DFT results

Task: estimate the EAM (force field) result for AlMoCo4 (space group F-43m) (remark: without LO-TO splitting).
Answer: highest phonon wavenumber at q = 0 (without LO–TO splitting) 404 cm-1

Q: What does PET-MAD-S 1.6 (machine-learned potential) give for BAl6PAs6 (space group Imm2) (remark: without LO-TO splitting)?
A: The highest phonon wavenumber at q = 0 (without LO–TO splitting) is 570 cm-1.

Q: What does DFT (PBE) give for TiSi2C3 (space group P63mc) (remark: without LO-TO splitting)?
A: The highest phonon wavenumber at q = 0 (without LO–TO splitting) is 840 cm-1.

Q: What does PET-MAD-S 1.6 (machine-learned potential) give for Zr6CN3 (space group R3) (remark: without LO-TO splitting)?
A: The highest phonon wavenumber at q = 0 (without LO–TO splitting) is 566 cm-1.

Q: What does MACE-MPA-0 (machine-learned potential) give for LuPb2NbO6 (space group P4/mmm) (remark: without LO-TO splitting)?
A: The highest phonon wavenumber at q = 0 (without LO–TO splitting) is 748 cm-1.

Q: What does DFT (PBE) give for Cd2BiCl (space group P-6m2) (remark: without LO-TO splitting)?
A: The highest phonon wavenumber at q = 0 (without LO–TO splitting) is 130 cm-1.

Q: What does DFT (PBEsol) give for anatase-type ZrO2 (space group I41/amd) (-2% biaxial strain in the (110) plane) (remark: without LO-TO splitting)?
A: The highest phonon wavenumber at q = 0 (without LO–TO splitting) is 627 cm-1.
When unstrained ZrO2 (monoclinic, P21/c) is measured, the highest zone-centre phonon is 753 cm⁻¹ (powder, Raman spectroscopy).

Q: What does rigid-ion Morse (force field) give for TiSiO4 (space group I-4) (remark: without LO-TO splitting)?
A: The highest phonon wavenumber at q = 0 (without LO–TO splitting) is 1058 cm-1.

Task: estimate the DFT (PBE) result for RuTe2 (space group Pa-3) (remark: without LO-TO splitting).
Answer: highest phonon wavenumber at q = 0 (without LO–TO splitting) 222 cm-1
In the lab, RuTe2 (Pa-3) shows a highest zone-centre phonon of 247 cm⁻¹ (single crystal, 80 K, far-infrared reflectance peak).

Q: What does DFT-LDA give for TaPF (space group P3m1) (remark: without LO-TO splitting)?
A: The highest phonon wavenumber at q = 0 (without LO–TO splitting) is 407 cm-1.

Task: estimate the r2SCAN meta-GGA result for rock-salt GaN (space group Fm-3m) (remark: without LO-TO splitting).
Answer: highest phonon wavenumber at q = 0 (without LO–TO splitting) 252 cm-1
Experiment gives GaN (F-43m) a highest zone-centre phonon of 552 cm⁻¹.

Q: What does DFT (PBEsol) give for rutile SnO2 (under uniaxial strain of +3% in the [001] direction, other dimensions fixed) (remark: without LO-TO splitting)?
A: The highest phonon wavenumber at q = 0 (without LO–TO splitting) is 701 cm-1.
In experiments on unstrained SnO2 (P42/mnm), the highest zone-centre phonon is 781 cm⁻¹ (Raman).

Task: estimate the SevenNet-l3i5 (machine-learned potential) result for NaLaTi2O6 (space group P4/mmm) (remark: without LO-TO splitting).
Answer: highest phonon wavenumber at q = 0 (without LO–TO splitting) 752 cm-1

Task: estimate the MACE-MPA-0 (machine-learned potential) result for HfNbNO3 (space group P21) (remark: without LO-TO splitting).
Answer: highest phonon wavenumber at q = 0 (without LO–TO splitting) 709 cm-1

Q: What does MACE-MPA-0+D3(BJ) (machine-learned potential) give for PtS2 (space group P-3m1) (+1% uniaxial strain along [1-100]) (remark: doubtful: it relaxed to a cell whose proportions differ from the given one's by over 8%; without LO-TO splitting)?
A: The highest phonon wavenumber at q = 0 (without LO–TO splitting) is 323 cm-1.
When PtS2 (P-3m1) is measured, the highest zone-centre phonon is 343 cm⁻¹ (film, Raman).

Q: What does DFT (PBEsol) give for LaTaO4 (space group P2/c) (uniaxial strain ∥ [001]: +0.5%) (remark: without LO-TO splitting)?
A: The highest phonon wavenumber at q = 0 (without LO–TO splitting) is 778 cm-1.
In experiments on unstrained LaTaO4 (P21/c), the highest zone-centre phonon is 832 cm⁻¹ (polycrystal, 97.5% dense, infrared reflectivity fit).

Task: estimate the DFT (PBEsol) result for Ba2HfZrO6 (space group P4/mmm) (-0.5% uniaxial strain along [110]) (remark: without LO-TO splitting).
Answer: highest phonon wavenumber at q = 0 (without LO–TO splitting) 732 cm-1

Task: estimate the MACE-MPA-0+D3(BJ) (machine-learned potential) result for BaPbZrHfO6 (space group I-4) (remark: without LO-TO splitting).
Answer: highest phonon wavenumber at q = 0 (without LO–TO splitting) 768 cm-1

Task: estimate the PBE+D3(BJ) result for Sc2TeSe (space group P3m1) (remark: without LO-TO splitting).
Answer: highest phonon wavenumber at q = 0 (without LO–TO splitting) 275 cm-1

Q: What does WC give for trigonal BaSi2 (space group P-3m1) (remark: without LO-TO splitting)?
A: The highest phonon wavenumber at q = 0 (without LO–TO splitting) is 406 cm-1.
As measured, BaSi2 (orthorhombic, Pnma) has a highest zone-centre phonon of 486 cm⁻¹ (film, Raman microscopy).

Q: What does DFT (PBEsol) give for MgHgSe2 (space group P3m1) (under uniaxial strain of -2.25% in the [1-100] direction, other dimensions fixed) (remark: without LO-TO splitting)?
A: The highest phonon wavenumber at q = 0 (without LO–TO splitting) is 283 cm-1.

Task: estimate the PET-MAD-S 1.6 (machine-learned potential) result for CuGaSeTe (space group I212121) (+3% equibiaxial strain in (001)) (remark: without LO-TO splitting).
Answer: highest phonon wavenumber at q = 0 (without LO–TO splitting) 214 cm-1

Q: What does DFT-LDA give for Al2PAs (space group P3m1) (ε_biax = +2% in the (0001) plane, all other strains zero) (remark: without LO-TO splitting)?
A: The highest phonon wavenumber at q = 0 (without LO–TO splitting) is 449 cm-1.

Task: estimate the MACE-MPA-0 (machine-learned potential) result for CuFe2Co2Ni7 (space group P-4m2) (remark: without LO-TO splitting).
Answer: highest phonon wavenumber at q = 0 (without LO–TO splitting) 259 cm-1

Q: What does DFT (PBEsol) give for 2H-GaP (remark: without LO-TO splitting)?
A: The highest phonon wavenumber at q = 0 (without LO–TO splitting) is 366 cm-1.
In experiments on GaP (F-43m), the highest zone-centre phonon is 364.2 cm⁻¹ (far-infrared ellipsometry).

Q: What does PET-OMAD-S (machine-learned potential) give for Ba2SbI (space group P4/mmm) (+2.4% equibiaxial strain in (001)) (remark: without LO-TO splitting)?
A: The highest phonon wavenumber at q = 0 (without LO–TO splitting) is 114 cm-1.

Task: estimate the DFT-LDA result for MgZnSe2 (space group R3m) (remark: without LO-TO splitting).
Answer: highest phonon wavenumber at q = 0 (without LO–TO splitting) 303 cm-1

Task: estimate the PET-OMAD-S (machine-learned potential) result for Ga (space group Cmce) (-4.5% biaxial strain in the (001) plane) (remark: without LO-TO splitting).
Answer: highest phonon wavenumber at q = 0 (without LO–TO splitting) 253 cm-1
Experiment gives unstrained Ga (Cmce) a highest zone-centre phonon of 246 cm⁻¹ (Raman scattering).

Q: What does AM05 give for Zn3GaN (space group Pm-3m) (remark: without LO-TO splitting)?
A: The highest phonon wavenumber at q = 0 (without LO–TO splitting) is 458 cm-1.

Q: What does CHGNet 0.3.0 (machine-learned potential) give for Mg2CrWO8 (space group Amm2) (remark: without LO-TO splitting)?
A: The highest phonon wavenumber at q = 0 (without LO–TO splitting) is 880 cm-1.

Q: What does MACE-MPA-0 (machine-learned potential) give for CuAlSi2O6 (space group C2/c) (remark: without LO-TO splitting)?
A: The highest phonon wavenumber at q = 0 (without LO–TO splitting) is 1123 cm-1.

Q: What does EAM (force field) give for hexagonal close-packed W (remark: doubtful: it relaxed to a cell whose proportions differ from the given one's by over 8%; without LO-TO splitting)?
A: The highest phonon wavenumber at q = 0 (without LO–TO splitting) is 173 cm-1.